Computed values

wurtzite CuI / PBE / calculated energy gap 1.2 eV; vs experiment: CuI (cubic (Td)): band gap 3.12 eV (single crystal, direct)
Ca2ZrTiO6 (calcium zirconium titanium oxide) (Fm-3m) / PBE / density 4.059 g/cm^3 / ⟨d_NN⟩ 2.137 Å / a-axis length 8.020 Å / Ca-site bond length averaged over the 12 nearest neighbours 2.836 Å
NbCu intermetallic (P-6m2) / PET-OMat-S (machine-learned potential) / softest optical mode frequency at q = 0 (negative if unstable) 113.2 cm⁻¹
AgScSe2 (P4/mmm) / LDA / cell volume per atom 20 Å³ per atom
RbBe2BO3F2 (R32), -3% uniaxial deformation along [0001] / PBEsol / cell volume per atom 12 Å³ per atom; vs experiment: unstrained RbBe2BO3F2 (R32): volume 12.53 Å³/atom (293 K, diffraction)
Ga6PAs3Sb2 (Pmm2) / PET-MAD-S 1.6+D3(BJ) (machine-learned potential) / formation energy from the elements -0.3 eV per atom
SrPbTi2O6 (I-42m), +1% biaxial strain in the (001) plane / PET-OMAD-S (machine-learned potential) / elastic strain energy 1.910 meV atom⁻¹ / average of the two in-plane principal stresses (tension taken as positive) 2.728 GPa
Fe7CoNi6 intermetallic (P4/mmm), -2.4% uniaxial deformation along [001] / MEAM (force field) / cell volume per atom 11 Å³ per atom